Simulation summary

According to GAM, the (11-20) surface of LaZnAsN (P63mc) (10.0 Å film) has a DOS within ~0.2 eV of EF of 0.833 states/eV per atom.
According to PBEsol, MoCo₅Pt₆ (001) (Immm, orthorhombic) (slab thickness = 17.0 Å) has a mean nearest-neighbour (NN) spacing of 2.592 Å, a film thickness measured between the outermost atomic centers of 15.05 Å and a min. internuclear distance of 2.462 Å.
According to PBEsol, MnFeCoNi (100) (I-4m2, tetragonal) (slab thickness = 5.2 Å) has a net spin moment of 2.13 Bohr magnetons per atom.
According to r2SCAN+D3(BJ)-ATM, HfZr₁₂Zn₃ (P4/mmm, tetragonal) has a DOS within ~0.4 eV of EF of 0.961 states/eV per atom.
According to WC, Zn on the Ga site (Zn_Ga) in Ba₂InGaO₅ (Ima2, orthorhombic) (on 1 of 4 sublattice sites) (remark: doubtful: the moment doesn't fit the electron count, so bands are partly filled on this k-mesh) has a computed width of the largest electronic gap close to EF of 1.795 eV and a computed energy gap between occupied and unoccupied states of 0.000 eV.
At the PET-MAD-S 1.6 (machine-learned potential) level, a free-standing 2D crystal of TiBi (P4/nmm, tetragonal) (thickness 1 layer) (remark: doubtful: it includes the strain energy of another functional's geometry) shows a formation energy of -0.16 eV per atom.
Measurements on InSe (P63/mmc) find a band gap of 1.27 eV (300 K, optical absorption). At the PBEsol level, β-InSe shows a computed width of the largest electronic gap close to EF of 0.393 eV and a computed energy gap between occupied and unoccupied states of 0.393 eV.
According to rVV10, a free-standing 2D crystal of In₇GaSe₈ (R3m, rhombohedral) (thickness 1 layer) has a cleavage energy Ecl of 0.33 J m-2.
According to r2SCAN, BaIrRhB₂ (100) (I-4m2, tetragonal) (slab thickness = 3.9 Å) (remark: doubtful) has a DOS within ~0.2 eV of EF of 0.532 states/eV per atom.
According to r2SCAN, Hf on the Ti site (Hf_Ti) in ZrTi₂H₄ (Fd-3m, cubic) (on 1 of 16 sublattice sites) has a lattice constant a of 8.154 Å, an average distance from the dopant site to its 6 nearest neighbors of 2.007 Å and a volumetric strain based on volume per atom of 1.062 %.
According to PBEsol, Pt₂Ni₅ (100) (C2/m, monoclinic) (slab thickness = 7.9 Å) has a mean nearest-neighbour (NN) spacing of 2.444 Å, a film thickness measured between the outermost atomic centers of 7.116 Å and a min. internuclear distance of 2.390 Å.
According to HSE06, Pd on the Pt site (Pd_Pt) in NbMo₅Pt₂ (P-4m2, tetragonal) (on 1 of 8 sublattice sites) has a ΔE_sub of 0.91 eV.
According to HSE06, Ca on the Mg site (Ca_Mg) (site 3 of 3) in Mg₃Hg₂ZnTe₆ (P3m1, trigonal) (on 1 of 9 sublattice sites) has a computed width of the largest electronic gap close to EF of 0.985 eV and a computed energy gap between occupied and unoccupied states of 0.985 eV.
According to PBEsol, the (110) surface of Mn4CuAl5 (P4/mmm) (5.8 Å film) has a work function Φ of 4.66 eV.
According to r2SCAN, Ca₃Co₄Ga₂ (010) (C2/m, monoclinic) (slab thickness = 8.2 Å) (remark: doubtful) has a work function Φ of 3.39 eV.
According to HSE06, Hf3TiO8 (Immm) has a computed band gap of 4.30 eV.
At the PET-OMAD-S+D3(BJ) (machine-learned potential) level, a free-standing 2D crystal of LuH₂Br (R-3m, rhombohedral) (thickness 1 layer) shows a cleavage energy Ecl of 0.48 J m-2.
As measured, VCl3 (R-3) has a band gap of 2.08 eV (film, 1 layer, 4.3 K, scanning tunnelling spectroscopy). At the HSE06+D3 level, a free-standing 2D crystal of VCl₃ (P-31m, trigonal) (number of layers: 2) shows a computed band gap of 2.57 eV.
At the PET-OMat-S+D3(BJ) (machine-learned potential) level, Li₃Ta₂NbCo₃Al₃ (Imm2, orthorhombic) shows a formation energy of -0.39 eV per atom.
According to HSE06, Pd5Al3 (Pbam) has a DOS within ~0.4 eV of EF of 0.260 states/eV per atom.
According to r2SCAN, TiNb (P4/mmm, tetragonal) has a DOS within ~0.2 eV of EF of 1.405 states/eV per atom and a Fermi-surface average of vF of 4.273 10⁵ m/s.
In experiments on Cu3Zn (phase not stated), the formation enthalpy is -30.1 kJ/mol (298 K). According to r2SCAN, L12 Cu₃Zn has a formation energy of -0.07 eV per atom.
According to HSE06, Ag on the Ru site (Ag_Ru) (site 1 of 2) in Ru₃Rh₂CoAl₆ (C2/m, monoclinic) (on 1 of 6 sublattice sites) has a DOS within ~0.4 eV of EF of 0.168 states/eV per atom.
At the LDA level, the (010) surface of Ag2Zn2TeO6 (C2/m) (4.6 Å film) shows an ionisation energy of 5.67 eV.